Calculations on Co₂LaO₆Y in #164 with PBE+U (remark: not the ground state) yield a DOS near E_F (about ±0.2 eV) of 0.329 states/eV per atom, a spin polarization near the Fermi level of -45.07 % and a largest single-site spin moment (m_max) of 3.035 Bohr magnetons.
Calculations on C₂N₃Nb₆Si in #38 (uniaxial strain ∥ [001]: +1.6%) with r2SCAN yield a lattice constant a of 5.964 Å, a b-axis length of 2.971 Å, a c lattice constant of 16.55 Å, a ρ of 7.380 g/cm³, an average nearest-neighbor distance ⟨d_NN⟩ of 2.264 Å and a minimum first-shell distance around C of 2.230 Å.
Calculations on Mn₂Te₄Zn in #227 ((110) in-plane biaxial strain of +0.8%) with SevenNet-l3i5 (machine-learned potential) yield a volume of 28 Å^3/atom.
With r2SCAN, we obtain for O₃SnZr in #160 (remark: without LO-TO splitting) a highest Γ-point phonon frequency of 587 cm-1.
Calculations on ordered SrZr₀.₅Ti₀.₅O₃ in #38 with PBE yield an E_form of -3.2 eV/atom.
With r2SCAN, we obtain for TiNiAl2 in Pmc21 (+1% biaxial strain in the (100) plane) a DOS near E_F (about ±0.2 eV) of 0.730 states/eV per atom.
Calculations on Hf₂O₆PbSn in #123 with PBEsol yield a C33 of 347.9 GPa, a C44 of 64.84 GPa, a polycrystalline Poisson's ratio ν (Hill average) of 0.290, a polycrystalline P-wave velocity of 5.598 km s⁻¹, a transverse sound velocity v_t of the polycrystalline aggregate of 3.043 km s⁻¹ and an elastic Debye temperature θ_D of 420.3 K.
With HSE06, we obtain for MgF₂ (magnesium fluoride) in #62 a calculated lowest direct band-gap energy E_dir of 8.297 eV. When MgF2 (P42/mnm) is measured, the band gap is 12.0 eV.
With PBEsol, we obtain for MgS (magnesium sulfide) in #186 (at 3 GPa) a lowest zone-center optical phonon frequency (negative if imaginary) of 31.27 cm-1, a ⟨ε_∞⟩ of 4.133, a long-wavelength refractive index n_∞ averaged over polarisation directions of 2.033 and a birefringence (n_e − n_o) of 0.007. In experiments on MgS (B1, Fm-3m) at ambient pressure, the refractive index is 2.271 (at 589 nm). In experiments on MgS (rock salt, Fm-3m) at ambient pressure, the electronic permittivity is 5.1.
With r2SCAN, we obtain for Ba₂CaO₉Ti₃ in #65 (+3.6% [001]/[100] shear strain) an elastic strain energy of 6.069 meV/atom and a shear stress τ of 4.391 GPa.
Calculations on CGeSnV in #156 with r2SCAN (remark: doubtful: it includes the strain energy of another functional's geometry) yield an E_form of 0.4 eV/atom.
With HSE06@PBE, we obtain for ordered Mg₀.₅Cd₀.₅SnO₃ in #146 ((0001) in-plane biaxial strain of +0.5%) a calculated lowest direct band-gap energy E_dir of 3.385 eV.
Calculations on MgHfInC in P-6m2 with SevenNet-l3i5 (machine-learned potential) yield a VRH shear modulus G of 32.01 GPa, a Young's modulus E in the Hill approximation of 83.68 GPa, a C11 of 156.5 GPa, a C12 of 56.73 GPa, a C13 of 33.85 GPa and a C33 of 107.0 GPa.
Calculations on AlLuNiRe in #216 ((001) in-plane biaxial strain of +3.6%) with PBE yield a DOS near E_F (about ±0.2 eV) of 0.838 states/eV per atom.
With revPBE, we obtain for AlGaInP₃ in #44 an electron band mass of 0.12 mₑ.
With PBEsol, we obtain for hexagonal InGaO3 in P63/mmc (-1% biaxial strain in the (0001) plane) a volume of 11 Å^3/atom. Measurements on unstrained InGaO3 (P63/mmc) find a volume of 11.42 Å³/atom (diffraction).
With r2SCAN, we obtain for NiSi₄Ti₃ in #6 an electronic DOS g(E_F) of 0.443 states/eV per atom.
With PET-MAD-S 1.6 (machine-learned potential), we obtain for HfNb₃Si₈ in #21 a VRH shear modulus G of 118.7 GPa and a Young's modulus E in the Hill approximation of 282.8 GPa.
Calculations on ordered In₀.₂₅Ga₀.₇₅Se₀.₅S₀.₅ in #156 ((0001) in-plane biaxial strain of -2.25%) with MACE-MPA-0+D3(BJ) (machine-learned potential) yield a volume of 24 Å^3/atom.
Calculations on a freestanding sheet of ordered MoS₀.₅Se₁.₅ with PBEsol yield a calculated energy gap of 1.6 eV.
Calculations on Ba2ZrSnO6 in P4/mmm with PBEsol yield a lattice constant a of 4.175 Å, a c lattice constant of 8.278 Å, a ρ of 6.683 g/cm³, an average nearest-neighbor distance ⟨d_NN⟩ of 2.243 Å, a minimum first-shell distance around O of 2.051 Å and a d_max from O to its first coordination shell of 2.088 Å.
Calculations on Bi₃SbTe₆ in #166 with PET-OMat-S+D3(BJ) (machine-learned potential) yield an E_form of -0.2 eV/atom.
With CHGNet 0.3.0 (machine-learned potential), we obtain for F₂N₂PbSi in #65 (at 2.5 GPa) a volume of 12 Å^3/atom.
Calculations on wurtzite gallium antimonide in #186 with PBE yield a volume of 30 Å^3/atom.
With PBE, we obtain for Bi₂O₆TiZn in #146 (remark: doubtful) a hole effective mass (harmonic mean over directions) of 1.524 mₑ.
With r2SCAN, we obtain for Zr2SnMoSe8 in P2/m (remark: doubtful: it includes the strain energy of another functional's geometry) an E_form of -1.0 eV/atom.
With PBEsol, we obtain for GePb₄SeTe₄ in #160 ((0001) in-plane biaxial strain of -1.6%) an elastic strain energy of 3.555 meV/atom and a mean in-plane stress (negative in compression) of -1.127 GPa.
With PBE+D3(BJ), we obtain for W4Se7Te in Cm a minimum first-shell distance around W of 2.533 Å and a d_max from W to its first coordination shell of 2.710 Å.
With HSE06, we obtain for Sc₂O₃ (scandium oxide) in #167 a calculated lowest direct band-gap energy E_dir of 6.115 eV. Experimentally, Sc2O3 (cubic, Ia-3) has a band gap of 6.0 eV.
With MACE-MPA-0 (machine-learned potential), we obtain for La₂O₆RuSc in #225 a lowest zone-center optical phonon frequency (negative if imaginary) of -234.8 cm-1.
With PBE, we obtain for C₅GeSi₆ in #157 ((0001) in-plane biaxial strain of -1%) a lattice constant a of 5.541 Å, a c lattice constant of 5.326 Å, a ρ of 3.532 g/cm³, an average nearest-neighbor distance ⟨d_NN⟩ of 1.941 Å, a minimum first-shell distance around Ge of 2.261 Å and a d_max from Ge to its first coordination shell of 2.290 Å.
Calculations on ordered Hf₀.₅Zr₀.₅O₂ in #115 with PW91 yield a calculated lowest direct band-gap energy E_dir of 4.406 eV.